cubic SrF2 in Fm-3m was studied in r²SCAN, where its atomic volume equals 16 Å^3/atom. Measurements on SrF2 (Fm-3m) find a volume of 16.26 Å³/atom (diffraction).
Within MACE-MPA-0 (machine-learned potential), tetragonal ordered Sc0.5In0.5N in P-4m2, No. 115 is found to have a G_Hill of 41.77 GPa, a VRH-averaged elastic modulus E of 112.2 GPa, an elastic stiffness coefficient c11 of 201.7 GPa, an elastic stiffness coefficient c12 of 63.39 GPa, an elastic stiffness coefficient c13 of 96.20 GPa and an elastic stiffness coefficient c33 of 154.5 GPa.